Simulation summary

compound & space group & method & result & expt. \\
\hline
alpha-chromium & - & SevenNet-l3i5 (machine-learned potential) & atomic volume 11.6 A^3/atom & volume = 11.99 Å³/atom (diffraction) \\
NbHfCN & I41md, No. 109 & PBEsol & formation energy per atom -1.21 eV per atom & - \\